Simulation summary

Q: What does r²SCAN give for Ba5Sr4 (space group I4/mmm)?
A: The V/N is 62 Å³/atom.

As measured, YBO3 (Cmcm) has a volume of 10.89 Å³/atom (diffraction).
Task: estimate the r²SCAN result for yttrium borate (YBO3) (space group R-3c, rhombohedral).
Answer: V/N 12 Å³/atom

Q: What does r²SCAN give for Sr3La(CN2)2F5 (space group Cm)?
A: The V/N is 14 Å³/atom.

Q: What does r²SCAN give for Mn3Ni5 (space group Cmmm, orthorhombic)?
A: The V/N is 11 Å³/atom.